## cubic Mo7Ni (No. 229)
HSE results
lowest optical phonon at the zone centre (negative if imaginary): 54.46 cm⁻¹

## rhombohedral BaIrF6 (No. 166), +3% uniaxial strain along [11-20], other dimensions held
SevenNet-0 (machine-learned potential) results
energy relative to the unstrained cell: 2.091 meV/atom
uniaxial stress, positive in tension: 1.285 GPa

## rhombohedral CsIF6 (No. 166)
HSE results
remark: doubtful
hole mass (harmonic mean over directions): 4.796 m_e

## tetragonal PbSeS (No. 115)
HSE06+D3(BJ) results
calculated band gap: 0.0 eV

## MgSiCo2 (Fm-3m)
DFT-LDA results
density of states within about 0.2 eV of the Fermi level: 0.516 states/eV per atom
mean Fermi velocity: 2.915 10⁵ m/s

## orthorhombic MnFe5Pd2 (No. 47)
GGA-PBEsol results
net moment: 2.2 μB per atom

## tetragonal Ta4Mn (No. 87)
PBEsol+DMFT results
largest lasting moment of a d shell in the paramagnet: 0.121 μB
largest instantaneous moment of a d shell: 1.834 μB
mass enhancement of the quasiparticles: 1.048

## tetragonal PdAu2Zn5 (No. 139), at 12 GPa
LAK results
density of states within about 0.2 eV of the Fermi level: 0.201 states/eV per atom

## paramontroseite VO2 (Pnma), -2.4% biaxial strain in the (010) plane
optB88-vdW results
density of states within about 0.4 eV of the Fermi level: 0.527 states/eV per atom
spin polarisation near the Fermi level: 85.27 %
largest spin moment on one atom: 1.018 μB

## Mn2FePtPd2 (P4mm)
MACE-MPA-0 (machine-learned potential) results
remark: not the ground state
volume: 15 Å³ per atom

## RbNa2P (R3m)
GGA-PBEsol results
bulk modulus: 16 GPa

## trigonal AgIrS2 (No. 164)
WC results
remark: doubtful: the gap is so narrow that the bands may be inverted
mean electron mass: 0.22 electron masses

## hexagonal InSb (No. 194)
SCAN+rVV10 results
volume: 28 Å³ per atom
expt.: InSb (F-43m): volume 34.12 Å³/atom (diffraction)

## rhombohedral InGaAl5Sb7 (No. 160)
HSE results
calculated smallest direct gap: 0.968 eV

## trigonal TiSn3S7Te (No. 156), +1.2% uniaxial strain along [11-20]
r²SCAN+rVV10 results
remark: doubtful: the average over energy may be far from the value at the Fermi level itself, and can even change the other way
density of states within about 0.4 eV of the Fermi level: 0.268 states/eV per atom

## triclinic C8H21NO4Se (No. 2)
SevenNet-l3i5+D3(BJ) (machine-learned potential) results
volume: 8 Å³ per atom

## YTi2Co3 (P4/mmm)
MS2 results
remark: doubtful
density of states within about 0.2 eV of the Fermi level: 0.845 states/eV per atom

## tetragonal MoNi2Ag (No. 123)
PET-OMat-S (machine-learned potential) results
elastic constant C44: 84.91 GPa
Poisson's ratio (Hill average): 0.323
longitudinal speed of sound in a polycrystal: 4.958 km/s
transverse speed of sound in a polycrystal: 2.537 km/s
elastic Debye temperature: 353.9 K

## monoclinic La2Mn2Al2C (No. 12), spins alternating (010) planes
r²SCAN results
net moment: 0.0 μB per atom

## RhTeCl (C2/m), +3.6% shear strain between [001] and [010]
rev-vdW-DF2 results
mean electron mass: 0.42 electron masses

## tetragonal ordered HgSe0.2Te0.8 (No. 119), +5.4% shear strain between [001] and [110]
DFT-LDA results
energy relative to the unstrained cell: 6.191 meV/atom
shear stress: 1.132 GPa

## MnBPb (P21/m)
HSE results
density of states within about 0.2 eV of the Fermi level: 0.346 states/eV per atom
spin polarisation near the Fermi level: -16.66 %
largest spin moment on one atom: 4.118 μB

## tetragonal HfTiGe (No. 129), +3% biaxial strain in the (110) plane
GGA-PBEsol results
volume: 18 Å³ per atom

## rhombohedral Y3VO6 (No. 146)
r²SCAN+D3(BJ)-ATM results
largest spin moment on one atom: 1.659 μB

## rhombohedral Sn2Ge5Se7 (No. 166), -3% biaxial strain in the (0001) plane
MACE-MPA-0 (machine-learned potential) results
volume: 23 Å³ per atom

## rhombohedral Mg2GaN (No. 166)
r²SCAN results
density: 3.544 g/cm³
mean distance to the nearest neighbour: 2.357 Å
lattice constant a: 3.149 Å
lattice constant c: 21.66 Å
mean distance from the Ga site to its 12 nearest neighbours: 3.150 Å

## trigonal MgBeHg4Se6 (No. 156)
GGA-PBEsol results
volume: 26 Å³ per atom

## CrB-type YGe
r²SCAN results
volume: 23 Å³ per atom

## rhombohedral Pt4CoCu3O8 (No. 166)
HSE results
remark: doubtful
net moment: 0.0 μB per atom

## tetragonal ZrMnSb (No. 129)
MACE-MPA-0 (machine-learned potential) results
remark: doubtful: it relaxed to a cell whose proportions differ from the given one's by over 8%
elastic constant C44: 36.87 GPa
Poisson's ratio (Hill average): 0.312
longitudinal speed of sound in a polycrystal: 4.495 km/s
transverse speed of sound in a polycrystal: 2.352 km/s
elastic Debye temperature: 291.6 K

## monoclinic CrPS3 (No. 12)
DFT-LDA results
energy of formation: -0.5 eV per atom

## monoclinic Mg2AgAu3Cd10 (No. 8)
HSE results
calculated band gap: 0.0 eV